Within DFT (r2SCAN), FeOs3 (P63/mmc) is found to have a largest site-resolved magnetic moment of 2.16 Bohr magnetons, a μ_0M_s of 0.00 T, a magnitude of the spin polarization at the Fermi level of 0.0 % and an energy gain of the FM state over the most stable alternative spin configuration of -10.8 meV per magnetic atom.
Within DFT-PBE, Mn3B4 (Immm, #71) is found to have a largest site-resolved magnetic moment of 1.66 Bohr magnetons, a μ_0M_s of 0.44 T, a magnitude of the spin polarization at the Fermi level of 18 % and an energy gain of the FM state over the most stable alternative spin configuration of -16 meV per magnetic atom. As measured, Mn3B4 (Immm) has an ordered moment of 0.44 μB (powder, for Mn, Mn at 4(g) site, neutron diffraction).
CeOsPN (P4/nmm) was studied in DFT (r2SCAN) (remark: the magnetic order is undecided), where its largest site-resolved magnetic moment equals 0.68 Bohr magnetons, its μ_0M_s equals 0.00 T, its magnitude of the spin polarization at the Fermi level equals 0.0 % and its energy gain of the FM state over the most stable alternative spin configuration equals -1 meV per magnetic atom.
TcMn2B4 (Immm) was studied in DFT (r2SCAN), where its largest site-resolved magnetic moment equals 2.36 Bohr magnetons, its μ_0M_s equals 0.00 T, its magnitude of the spin polarization at the Fermi level equals 0.0 % and its energy gain of the FM state over the most stable alternative spin configuration equals -19 meV per magnetic atom.
Within DFT (r2SCAN), GdIrBeH2 (P63/mmc, #194) (remark: the magnetic order is undecided) is found to have a largest site-resolved magnetic moment of 6.93 Bohr magnetons, a μ_0M_s of 1.41 T, a magnitude of the spin polarization at the Fermi level of 3 % and an energy gain of the FM state over the most stable alternative spin configuration of 0.0 meV per magnetic atom.
HfTaZn4 (P-6m2) was studied in DFT (r2SCAN) (remark: the magnetic order is undecided), where its largest site-resolved magnetic moment equals 0.42 Bohr magnetons, its μ_0M_s equals 0.00 T, its magnitude of the spin polarization at the Fermi level equals 0.0 % and its energy gain of the FM state over the most stable alternative spin configuration equals -1 meV per magnetic atom.
Zr3V3Ga8 (Immm, #71) was studied in DFT (r2SCAN) (remark: the magnetic order is undecided), where its largest site-resolved magnetic moment equals 1.32 Bohr magnetons, its μ_0M_s equals 0.00 T and its magnitude of the spin polarization at the Fermi level equals 0.0 %.
Within r²SCAN+rVV10, KMn2AuP2 (I4mm, #107) is found to have a largest site-resolved magnetic moment of 3.80 Bohr magnetons, a μ_0M_s of 0.00 T and an energy gain of the FM state over the most stable alternative spin configuration of -517 meV per magnetic atom.
Li3UO4 (I4/mmm, #139) was studied in r²SCAN+U, where its largest site-resolved magnetic moment equals 0.84 Bohr magnetons, its μ_0M_s equals 0.00 T and its energy gain of the FM state over the most stable alternative spin configuration equals -4 meV per magnetic atom.
FeNiBeSi (F-43m, #216) was studied in DFT (r2SCAN), where its largest site-resolved magnetic moment equals 1.18 Bohr magnetons, its μ_0M_s equals 0.00 T, its magnitude of the spin polarization at the Fermi level equals 0.0 % and its energy gain of the FM state over the most stable alternative spin configuration equals -76.9 meV per magnetic atom.
PaZn2Al2 (I4/mmm, #139) was studied in DFT (r2SCAN), where its largest site-resolved magnetic moment equals 0.91 Bohr magnetons, its μ_0M_s equals 0.15 T, its magnitude of the spin polarization at the Fermi level equals 46 % and its energy gain of the FM state over the most stable alternative spin configuration equals 5 meV per magnetic atom.
Rh2AlSi (Fm-3m, #225) was studied in DFT (r2SCAN), where its largest site-resolved magnetic moment equals 0.33 Bohr magnetons, its μ_0M_s equals 0.17 T, its magnitude of the spin polarization at the Fermi level equals 15 % and its energy gain of the FM state over the most stable alternative spin configuration equals 13 meV per magnetic atom.
U3Os3Sb4 (I-42d, #122) was studied in DFT (r2SCAN), where its largest site-resolved magnetic moment equals 2.06 Bohr magnetons, its μ_0M_s equals 0.13 T, its magnitude of the spin polarization at the Fermi level equals 2 % and its energy gain of the FM state over the most stable alternative spin configuration equals -51.1 meV per magnetic atom.
Within DFT (r2SCAN), GdCoOsH6 (R3m, #160) is found to have a largest site-resolved magnetic moment of 6.92 Bohr magnetons, a μ_0M_s of 0.00 T and an energy gain of the FM state over the most stable alternative spin configuration of -3.7 meV per magnetic atom.
Within DFT (r2SCAN), ScRh2Sn (Fm-3m, #225) is found to have a largest site-resolved magnetic moment of 0.35 Bohr magnetons, a μ_0M_s of 0.13 T, a magnitude of the spin polarization at the Fermi level of 21 % and an energy gain of the FM state over the most stable alternative spin configuration of 12 meV per magnetic atom.
Within DFT (r2SCAN), half-Heusler MnNiSb is found to have a largest site-resolved magnetic moment of 3.88 Bohr magnetons, a μ_0M_s of 0.93 T, a magnitude of the spin polarization at the Fermi level of 56 % and an energy gain of the FM state over the most stable alternative spin configuration of 162 meV per magnetic atom. In the lab, it shows an ordered moment of 3.85 μB (for Mn, XMCD sum rules) and a saturation magnetisation of 0.84 T (cubic, 298 K).
Within DFT (r2SCAN), V3SbS6 (Cm, #8) is found to have a largest site-resolved magnetic moment of 1.16 Bohr magnetons, a μ_0M_s of 0.00 T and an energy gain of the FM state over the most stable alternative spin configuration of -64 meV per magnetic atom.
MoMnRh2 (I4/mmm, #139) was studied in DFT (r2SCAN), where its largest site-resolved magnetic moment equals 3.61 Bohr magnetons, its μ_0M_s equals 0.00 T, its magnitude of the spin polarization at the Fermi level equals 0.0 % and its energy gain of the FM state over the most stable alternative spin configuration equals -42 meV per magnetic atom.
Within DFT (r2SCAN), BaCaP2 (R-3m) is found to have a largest site-resolved magnetic moment of 0.49 Bohr magnetons, a μ_0M_s of 0.00 T, a magnitude of the spin polarization at the Fermi level of 0.0 % and an energy gain of the FM state over the most stable alternative spin configuration of -17 meV per magnetic atom.
Within DFT (r2SCAN), Fe3GaN (R-3m, #166) is found to have a largest site-resolved magnetic moment of 2.22 Bohr magnetons, a μ_0M_s of 0.00 T, a magnitude of the spin polarization at the Fermi level of 0.0 % and an energy gain of the FM state over the most stable alternative spin configuration of -14 meV per magnetic atom.
NiFeOF3 (Amm2, #38) was studied in r²SCAN+U, where its largest site-resolved magnetic moment equals 3.85 Bohr magnetons, its μ_0M_s equals 0.00 T and its energy gain of the FM state over the most stable alternative spin configuration equals -87.8 meV per magnetic atom.
KCo2In9 (P6/mmm, #191) was studied in DFT (r2SCAN), where its largest site-resolved magnetic moment equals 0.66 Bohr magnetons, its μ_0M_s equals 0.00 T, its magnitude of the spin polarization at the Fermi level equals 0.0 % and its energy gain of the FM state over the most stable alternative spin configuration equals -6 meV per magnetic atom.
Within DFT-PBEsol, Sc3Mg (P63/mmc, #194) (remark: the magnetic order is undecided) is found to have a largest site-resolved magnetic moment of 0.14 Bohr magnetons, a μ_0M_s of 0.08 T, a magnitude of the spin polarization at the Fermi level of 13 % and an energy gain of the FM state over the most stable alternative spin configuration of 1 meV per magnetic atom.
SrCu2Be3 (P6/mmm, #191) was studied in DFT (r2SCAN), where its largest site-resolved magnetic moment equals 0.09 Bohr magnetons, its μ_0M_s equals 0.11 T and its magnitude of the spin polarization at the Fermi level equals 45 %.
Within DFT (r2SCAN), UWB2 (Pnma, #62) is found to have a largest site-resolved magnetic moment of 1.50 Bohr magnetons, a μ_0M_s of 0.00 T, a magnitude of the spin polarization at the Fermi level of 0.0 % and an energy gain of the FM state over the most stable alternative spin configuration of -14 meV per magnetic atom.
manganese telluride (P63/mmc, #194) was studied in r²SCAN+rVV10, where its largest site-resolved magnetic moment equals 4.37 Bohr magnetons, its μ_0M_s equals 0.00 T and its energy gain of the FM state over the most stable alternative spin configuration equals -111 meV per magnetic atom. Experimentally, MnTe (NiAs type, P63/mmc) has an ordered moment of 5 μB (for Mn).
Within r²SCAN+U, CdMn2O3 (Imm2, #44) is found to have a largest site-resolved magnetic moment of 4.01 Bohr magnetons, a μ_0M_s of 0.00 T and an energy gain of the FM state over the most stable alternative spin configuration of -91 meV per magnetic atom.
Sc2CoSi (Fm-3m) was studied in DFT (r2SCAN), where its largest site-resolved magnetic moment equals 1.71 Bohr magnetons, its μ_0M_s equals 0.00 T, its magnitude of the spin polarization at the Fermi level equals 0.0 % and its energy gain of the FM state over the most stable alternative spin configuration equals -6 meV per magnetic atom.
Ca3CCl (P3m1, #156) was studied in DFT (r2SCAN) (remark: the magnetic order is undecided), where its largest site-resolved magnetic moment equals 0.63 Bohr magnetons and its magnitude of the spin polarization at the Fermi level equals 55 %.
Within DFT (r2SCAN), Li2VP2 (P-4m2, #115) (remark: the magnetic order is undecided) is found to have a largest site-resolved magnetic moment of 1.27 Bohr magnetons, a μ_0M_s of 0.13 T, a magnitude of the spin polarization at the Fermi level of 100 % and an energy gain of the FM state over the most stable alternative spin configuration of 2.9 meV per magnetic atom.
Li2CuUO4 (I4/mmm, #139) was studied in r²SCAN+U, where its largest site-resolved magnetic moment equals 0.86 Bohr magnetons, its μ_0M_s equals 0.00 T and its energy gain of the FM state over the most stable alternative spin configuration equals -3 meV per magnetic atom.
LiMnSb (P4/nmm, #129) was studied in DFT (r2SCAN), where its largest site-resolved magnetic moment equals 4.24 Bohr magnetons, its μ_0M_s equals 0.00 T and its energy gain of the FM state over the most stable alternative spin configuration equals -294 meV per magnetic atom.